Simulation summary

We ran r²SCAN on a (101̄0) slab of IrRhPd (P3̄m1) (9.4 Å thick layer) and found that its surface energy per unit area is 2.40 J/m2.
When a neutral tin interstitial (Snᵢ) in Ca₃Sn (P6₃/mmc) (Sn-rich limit, 24-atom supercell) is calculated with r2SCAN+SOC, the formation energy is -0.43 eV.
We ran PET-OMat-S (machine-learned potential) on La₆ZnBi₂ (P6̄2m) and found that its lowest zone-centre optic mode frequency (negative when imaginary) is 35.49 cm-1.
We ran r2SCAN+SOC on a (1 0 0) slab of Hf₂CuGe₂ (C2/m) (8.9 Å thick layer) and found that its vacuum work function is 4.11 eV.
We ran v2-sregTM on ZrNi₃Ge₂Si₂ (Pm) and found that its density of states N(E) averaged over approximately EF ± 0.4 eV is 0.406 states/eV per atom.
When a (100) film of CsRbCaCl4 (about 8 Å thick, with Ba for the outermost Ca) is calculated with HSEsol, the theoretical Eg is 5.70 eV.
We ran SevenNet-l3i5 (machine-learned potential) on Sr₂PbSnO (P4/mmm) and found that its bulk modulus B0 is 43 GPa.
When the (010) surface of Sc6IrAg5 (Cmmm) (14.3 Å film) is calculated with GGA-PBEsol, the density of states N(E) averaged over approximately EF ± 0.2 eV is 0.880 states/eV per atom.
We ran r²SCAN on ScTi₂Sb (Cmcm) and found that its lattice constant a is 4.041 Å, its lattice parameter b is 19.78 Å, its c-axis length is 4.048 Å, its volumetric mass density is 5.390 g/cm³, its average nearest-neighbor distance is 2.881 Å and its shortest nearest-neighbor distance is 2.826 Å.
When Cs2MgI4 (I4/mmm) is calculated with HSE06, the theoretical Eg is 3.54 eV.
When a neutral tin vacancy (VSn) (site 3 of 3) in TiSn₃S₆Se₂ (P3m1) (36-atom supercell, elemental reference states) is calculated with rVV10, the formation energy is 3.64 eV.
When Sc₅S₆ (C2/m) is calculated with GGA-PBEsol, the volume per atom is 18.3 Å^3/atom.
When a (1 0 0) slab of CoPd₃Ni₄ (I4/mmm) (7.4 Å thick layer) is calculated with r²SCAN, the density of states N(E) averaged over approximately EF ± 0.2 eV is 1.045 states/eV per atom, the spin polarization P close to the Fermi level is -73.79 % and the highest spin moment of any atom is 2.191 Bohr magnetons.
When a (0 1 0) slab of GeSiN₂O (Cc) (11.3 Å thick layer) is calculated with GGA-PBEsol, the surface energy per unit area is 1.90 J/m2.
We ran GGA-PBEsol on the (110) surface of Zr3In2Al (P4/mmm) (6.5 Å film) and found that its surface energy per unit area is 1.52 J/m2.
We ran r2SCAN+D3(BJ) on neutral antisite tellurium on the zinc sublattice (TeZn) (site 7 of 7) in Zn₇S₆Te (R3m) (42-atom supercell, elemental reference states) and found that its formation energy is 3.26 eV.
When hexagonal Ga₂S₃ (P6₁) is calculated with r2SCAN+SOC, the ΔHf is -0.84 eV atom⁻¹. Experiment gives Ga2S3 (Cc) a formation enthalpy of -516 kJ/mol (298 K, thermochemical tables).
We ran rVV10 on Mo3Re2S7Te3 (Cm) (remark: doubtful: the average over energy may be far from the value at the Fermi level itself, and can even change the other way) and found that its density of states N(E) averaged over approximately EF ± 0.4 eV is 0.228 states/eV per atom.
When a carbon dopant on a nitrogen site (CN) (site 1 of 3) in InGa₃Al₂N₆ (C2) (substitution level 1/18) is calculated with r²SCAN, the lattice constant a is 10.15 Å, the lattice parameter b is 4.573 Å, the c-axis length is 6.379 Å, the avg. dopant–NN distance (4 neighbors) is 2.020 Å and the lattice volume change on a per-atom basis is 0.726 %.
We ran HSE06 on a neutral carbon vacancy (VC) (site 2 of 2) in Ti₃Ta₃C₄Si₂ (P3̄m1) (48-atom supercell) and found that its density of states N(E) averaged over approximately EF ± 0.4 eV is 0.299 states/eV per atom.
We ran SevenNet-l3i5 (machine-learned potential) on Ta₅V₃Mo₄Os₄ (P4̄3m) and found that its Voigt–Reuss–Hill shear modulus is 45.29 GPa, its E_VRH is 127.7 GPa, its highest Gamma-point phonon wavenumber of the calculated cell is 234.3 cm-1, its mixing enthalpy with respect to Fm3̄m Ta₂MoOs and Fm3̄m V₂MoOs is -7.951 meV/atom, its Poisson's ratio (Hill) is 0.410 and its longitudinal wave velocity of the polycrystalline aggregate is 4.510 km/s.
We ran HSE06 on a neutral Cd vacancy (next to 1 S and 3 Se) in Cd3Zn3TeS3Se2 (Cm) (36-atom cell) and found that its theoretical maximum gap around the Fermi energy is 1.901 eV and its theoretical energy gap between occupied and unoccupied states is 0.000 eV.
When a freestanding sheet of WSnS₂Te₂ (Cm) (3 monolayers) is calculated with optB88-vdW (remark: doubtful), the vacuum work function is 5.57 eV.
We ran AM05 on a neutral Pt-on-Ge antisite (site 2 of 3) in Sr2Pt3InGe4 (P-4m2) (30-atom cell, from the pure elements) (remark: doubtful: it includes the strain energy of another functional's geometry) and found that its formation energy is 0.72 eV.